1. InP, -1.5% uniaxial strain along [110]: optB88-vdW volume 26.5 Å³/atom; vs expt.: unstrained InP (F-43m): volume = 25.41 Å³/atom (diffraction)
2. sinoite (Si2N2O), -1% uniaxial strain along [100]: GGA-PBE longest distance from Si to its first shell of neighbours 1.740 Å, mean transverse strain 0.223 %
3. GaS (#166): vdW-DF-cx energy of formation -0.78 eV/atom; vs expt.: GaS (P63/mmc): formation enthalpy = -46.4 kcal/mol, or -1.01 eV/atom (298 K, combustion calorimetry)
4. BiCuC2O6 (#148): GW (G0W0 from PBE) computed smallest direct gap 1.985 eV